Simulation summary

With r2SCAN+rVV10, we obtain for wurtzite InAs (P63mc, hexagonal) a C33 of 117.2 GPa, a C44 of 22.89 GPa, a Poisson's ratio from the Hill-averaged bulk and shear moduli of 0.296, an empirical-model Hv of 4.245 GPa, a polycrystalline longitudinal elastic wave velocity vl of 4.171 km/s and a transverse elastic wave velocity in the polycrystal of 2.243 km/s. As measured, InAs (F-43m) has a Poisson's ratio of 0.3, a Knoop hardness of 3.74 GPa (300 K), a longitudinal speed of sound of 4.28 km/s and a transverse speed of sound of 2.35 km/s.

With LDA, we obtain for GaB2As2Sb (P3m1, trigonal) a C33 of 240.6 GPa, a C44 of 65.52 GPa, a Poisson's ratio from the Hill-averaged bulk and shear moduli of 0.208, an empirical-model Hv of 11.12 GPa, a polycrystalline longitudinal elastic wave velocity vl of 5.926 km/s and a transverse elastic wave velocity in the polycrystal of 3.597 km/s.

Calculations on the hafnium tin telluride HfSnTe4 (P-3m1, trigonal) with PBE+D3(BJ) yield a C33 of 38.61 GPa, a C44 of 8.53 GPa and a Poisson's ratio from the Hill-averaged bulk and shear moduli of 0.300.

With PBE, we obtain for YSc2AlN4 (P4/mmm) a C33 of 361.0 GPa, a C44 of 145.0 GPa, a Poisson's ratio from the Hill-averaged bulk and shear moduli of 0.199, a polycrystalline longitudinal elastic wave velocity vl of 8.823 km/s, a transverse elastic wave velocity in the polycrystal of 5.407 km/s and a Debye temperature from elastic wave velocities of 779.8 K.

Calculations on anatase HfO2 (I41/amd, tetragonal) with rVV10 yield a C33 of 218.2 GPa, a C44 of 27.95 GPa, a Poisson's ratio from the Hill-averaged bulk and shear moduli of 0.379, a polycrystalline longitudinal elastic wave velocity vl of 5.517 km/s, a transverse elastic wave velocity in the polycrystal of 2.435 km/s and a Debye temperature from elastic wave velocities of 336.9 K. Experimentally, HfO2 (P21/c) has a Debye temperature of 484 K (polycrystal, from elastic constants, from sonic-resonance elastic moduli). Experimentally, HfO2 (phase not stated) has a Poisson's ratio of 0.25 (bulk value).

Calculations on trigonal Te (P3221) with r2SCAN yield a C33 of 60.11 GPa, a C44 of 24.14 GPa, a Poisson's ratio from the Hill-averaged bulk and shear moduli of 0.216, a polycrystalline longitudinal elastic wave velocity vl of 2.323 km/s, a transverse elastic wave velocity in the polycrystal of 1.398 km/s and a Debye temperature from elastic wave velocities of 139.2 K. In the lab, it shows a C33 of 72.2 GPa (single crystal, 295 K, sound velocity), a C44 of 31.2 GPa (trigonal, single crystal, constant electric field), a Poisson's ratio of 0.33 (hexagonal), a longitudinal speed of sound of 2610 m/s, a transverse speed of sound of 1.41 km/s (polycrystal, 98% dense, ultrasonic pulse-echo) and a Debye temperature of 153 K (trigonal).

With PBEsol, we obtain for ordered Sc0.5In0.5N (P4/mmm, tetragonal) a C33 of 309.8 GPa and a C44 of 129.9 GPa.

Calculations on In3GaTe2Se2 (P3m1, trigonal) with PBE+D3(BJ) yield a C33 of 33.84 GPa, a C44 of 10.19 GPa and a Poisson's ratio from the Hill-averaged bulk and shear moduli of 0.260.